An isolated sheet of antimony(III) selenide (Sb$_2$Se$_3$) (Pnma, no. 62) (number of layers: 2) was studied in PBE+D3, where its IP equals 4.96 eV. In the lab, Sb2Se3 (orthorhombic, Pbnm setting, Pnma) shows an ionisation energy of 5.13 eV ((100) face, XPS valence band edge and secondary electron cut-off).